Simulation summary

compound, symmetry, system, functional, remark, result, observed
spinel Fe2ZnO4, Fd-3m, -, revPBE+D3, -, ΔEf -1.18 eV per atom, formation enthalpy -1171 kJ/mol (cubic)
tetragonal WCaO4, -, -, optB88-vdW, -, effective isotropic shear modulus μ 36.9 GPa; aggregate Young's modulus 96.3 GPa; ν (polycrystalline) 0.307; elastic stiffness constant C11 149 GPa; elastic stiffness constant C12 65.4 GPa; elastic stiffness constant C13 48.3 GPa, "shear modulus 37.41 GPa (tetragonal, 293 K, Hill average of single-crystal elastic constants), Young's modulus 96 GPa, Poisson's ratio 0.29, C11 143 GPa (single crystal, 293 K), C12 62.6 GPa (tetragonal, single crystal, 298 K), C13 41 GPa (scheelite, single crystal, 298 K)"
monoclinic NaSbS2, C2/c, -, "HSE06, corrected for spin-orbit coupling", -, "calculated smallest direct band-gap energy Eg,dir 1.60 eV", "NaSbS2 (alloy, Fm-3m): smallest direct gap 2.0 eV (film, optical absorption)"
CoSb3, Im-3, -, rVV10, -, elastic stiffness constant C33 167 GPa; elastic stiffness constant C44 45.7 GPa; elastic stiffness constant C66 45.7 GPa, -
SnCdTl2Se4, I-42m, -, r²SCAN, -, volume per atom 28.9 Å³/atom, -
fcc Ni, -, -, revPBE, -, lattice parameter a 3.543 Å, "a = 3.52 Å (fcc, 298 K)"
alpha-BeBr2, -, -, RPBE, it relaxed far from the starting structure, ΔEf -1.06 eV per atom, "formation enthalpy -356 kJ/mol, or -1.23 eV/atom (298 K)"
gamma-CuBr, F-43m, -, AM05, -, ΔEf -0.19 eV per atom, "formation enthalpy -25.1 kcal/mol (sphalerite, 298 K)"
VErO4, I41/amd, -, vdW-DF2, -, volume per atom 13.9 Å³/atom, volume 13.17 Å³/atom (diffraction)
CoSn-type PbRh, -, -, vdW-DF-cx, -, lattice parameter a 5.675 Å; lattice parameter c 4.457 Å, "a = 5.678, c = 4.428 Å (CoSn type, X-ray diffraction)"
CoHoO3, Pnma, -, revPBE+D3, -, lattice parameter a 5.470 Å; b lattice parameter 7.338 Å; lattice parameter c 5.088 Å, "a = 5.416, b = 7.375, c = 5.144 Å (diffraction, on the paper's own axes)"
CeSi, Pnma, -, rVV10, -, spin contribution to the Ce magnetic moment 0.72 Bohr magnetons, -
Na2ZnSn2S6, Fdd2, on the r2SCAN+rVV10 structure, HSE06 with spin-orbit coupling, -, "calculated smallest direct band-gap energy Eg,dir 2.82 eV", band gap 2.71 eV (orthorhombic)
Pb2Nb2O15Se4, C2/c, -, r²SCAN, -, ΔEf -1.59 eV per atom, -
PdSe, P42/mbc, -, revPBE+D3, -, volume per atom 19.4 Å³/atom, "volume 19.50 Å³/atom (153 K, diffraction)"
InBa3S4Cl, I4/mcm, structure relaxed with r2SCAN+rVV10, G0W0 from r²SCAN, -, "calculated smallest direct band-gap energy Eg,dir 4.66 eV", -
Rh2Si, Pnma, -, r²SCAN-L, -, volume per atom 13.4 Å³/atom, -
SnMnCo2, Fm-3m, -, HSE, -, volume per atom 14.7 Å³/atom, volume 13.57 Å³/atom (diffraction)
akermanite MgCa2Si2O7, -, -, GGA-PBE, -, static dielectric constant ε0 12.9, "static permittivity 11.7 (in the basal plane, 295 K, capacitance)"
Cr5TlSe8, C2/m, -, BEEF-vdW, -, lattice parameter a 19.168 Å; b lattice parameter 3.714 Å; lattice parameter c 9.178 Å; β 105.25 deg, "a = 18.699, b = 3.594, c = 8.942 Å (diffraction, on the paper's own axes)"
Os2Si3, Pbcn, -, GGA-PBE, -, lattice parameter a 11.234 Å; b lattice parameter 9.024 Å; lattice parameter c 5.622 Å, "a = 11.094, b = 8.927, c = 5.551 Å (diffraction, on the paper's own axes)"
covellite CuS, P63/mmc, -, "BEEF-vdW, with its ensemble's spread", -, ΔEf -0.20 eV per atom, "formation enthalpy -52.3 kJ/mol (hexagonal, 298 K)"
PtSe2, P-3m1, -, r²SCAN, -, lattice parameter a 3.721 Å; lattice parameter c 5.793 Å, "a = 3.72, c = 5.06 Å (CdI2 type (C6))"
α-Sn2Hg3K2S8, -, -, HSE06+D3, -, lattice parameter a 19.393 Å; b lattice parameter 9.778 Å; lattice parameter c 8.275 Å, "a = 19.563, b = 9.853, c = 8.467 Å (single crystal, single-crystal X-ray diffraction, on the paper's own axes)"
Mn3O4, I41/amd, -, vdW-DF2, -, calculated band gap 0.91 eV, -
GaCr2C, P63/mmc, -, HSE, -, compression modulus 128 GPa, bulk modulus 188 GPa (MAX phase)
bcc Fe, Im-3m, -, vdW-DF-cx, -, lattice parameter a 2.795 Å, a = 2.86 Å
In2Zn2S5, R3m, -, optB88-vdW, -, volume per atom 22.6 Å³/atom, volume 22.00 Å³/atom (diffraction)
beta-GaS, P63/mmc, -, r²SCAN0, -, T_Debye 252 K, Debye temperature 215 K (hexagonal)
filled skutterudite Os4EuSb12, -, -, PBE0, -, T_Debye 300 K, "Debye temperature 304 K (filled skutterudite, single crystal, calorimetric, with separate Einstein mode)"
rock-salt LiI, -, -, optB86b-vdW, -, "calculated smallest direct band-gap energy Eg,dir 4.42 eV", "band gap 6.1 eV (rock salt, mostly low-temperature values)"
cubic perovskite IrBaO3, -, -, BLYP, -, net spin moment 0.00 μB/atom, "IrBaO3 (9R, C2/m): saturation moment per atom 0.006 μB (single crystal, weak ferromagnetism, approximate, below Tc)"